DFT results

GGA-PBEsol predicts that a (001) slab of BaAsF (space group Cmcm, #63) (4.3 Å slab) has a computed band gap of 0.00 eV. SCAN+rVV10 predicts that a (110) slab of Rh₄Sc (space group I4/m, #87) (4.3 Å slab) has a computed band gap of 0.00 eV. r²SCAN gives AgLiSO₄ (space group I4̄, #82) a computed band gap of 3.24 eV. HSE predicts that MgHg2Se2S (space group P1) has a computed band gap of 1.01 eV. r²SCAN gives Au₇Cu₂ (space group P3̄1m, #162) a computed band gap of 0.00 eV. HSE gives SnPb₃Te₄ (space group C2/m, #12) a computed band gap of 0.95 eV. HSE gives a (101̄0) slab of PtLa₂As₂ (space group P6₃/mmc, #194) (7.5 Å slab) a computed band gap of 0.00 eV. HSE gives the (11-20) surface of Zr3MoAl2N2 (space group P3m1) (7.9 Å film) a computed band gap of 0.00 eV. GGA-PBEsol gives InRbPo (space group P2₁/m, #11) a computed band gap of 0.00 eV. HISS+SOC predicts that a (010) slab of ZnCd₂S₂Te (space group Cm, #8) (6.2 Å slab) has a computed band gap of 2.99 eV. r2SCAN+rVV10 gives a (101) slab of In₂FeSe₄ (space group I4̄2m, #121) (15.4 Å slab) (remark: doubtful: the gap is so narrow that the bands may be crossed or inverted) a computed band gap of 0.12 eV. r²SCAN gives UGe3 (space group Pm-3m) a computed band gap of 0.00 eV. In the lab, it shows a band gap of 0 eV (a metal, no gap). r²SCAN gives Hg₅S₂Se₃ (space group Cm, #8) a computed band gap of 0.00 eV. HISS predicts that a sheet of Co₂MnSe₆ (space group C2/m, #12) (1L) has a computed band gap of 0.00 eV. HSE predicts that a (010) slab of SnAg₂Se₃ (space group Cmc2₁, #36) (7.3 Å slab) has a computed band gap of 1.63 eV. When bulk SnAg2Se3 (phase not stated) is measured, the band gap is 0.81 eV (293 K, photoelectric gap, photoconductivity). HSE predicts that a (100) slab of InBaP (space group Pnma, #62) (7.6 Å slab) has a computed band gap of 0.00 eV. HSE gives InLaCa₂Se₃S (space group Pm, #6) a computed band gap of 0.42 eV. HLE17 predicts that PtRh₂Sc₃ (space group P4/mmm, #123) has a computed band gap of 0.00 eV. HSE gives the (110) surface of HfTaW2Si2 (space group Fmm2) (8.7 Å film) a computed band gap of 0.00 eV. HSE gives a (010) slab of Cd₃Mg₂S₅ (space group Imm2, #44) (10.2 Å slab) a computed band gap of 2.92 eV. HSEsol gives DyCo2Ge2 (space group I4/mmm) a computed band gap of 0.00 eV. HSE gives a (001) slab of Ga₁₂Mg (space group Im3̄, #204) (3.9 Å slab) a computed band gap of 0.00 eV. HSE predicts that a (010) slab of Cd₃Mg₂S₂Se₃ (space group Cm, #8) (4.2 Å slab) has a computed band gap of 3.42 eV. HSE gives Hf₃Se (space group Cmcm, #63) a computed band gap of 0.00 eV. GGA-PBEsol gives Al₃PtRu₂ (space group P4/mmm, #123) a computed band gap of 0.00 eV. HSE gives the (100) surface of Ti2BN (space group Cmcm) (4.7 Å film) a computed band gap of 0.00 eV. HSE predicts that Hf₆CN₅ (space group Cmmm, #65) has a computed band gap of 0.00 eV. HISS predicts that a (101) slab of Ga₂CuTe₄ (space group I4̄2m, #121) (15.5 Å slab) has a computed band gap of 0.00 eV. HSE gives a (112̄0) slab of Nb₂Na₂Se₃S (space group P3m1, #156) (8.7 Å slab) a computed band gap of 0.87 eV. MVS predicts that a (110) slab of Mn₂NbHf (space group P4/mmm, #123) (4.3 Å slab) has a computed band gap of 0.00 eV. HSE gives a (010) slab of Nb₃AsP₂ (space group Fdd2, #43) (14.3 Å slab) a computed band gap of 0.17 eV. GGA-PBEsol gives Ni₂PtTi₂ (space group P4/mbm, #127) a computed band gap of 0.00 eV.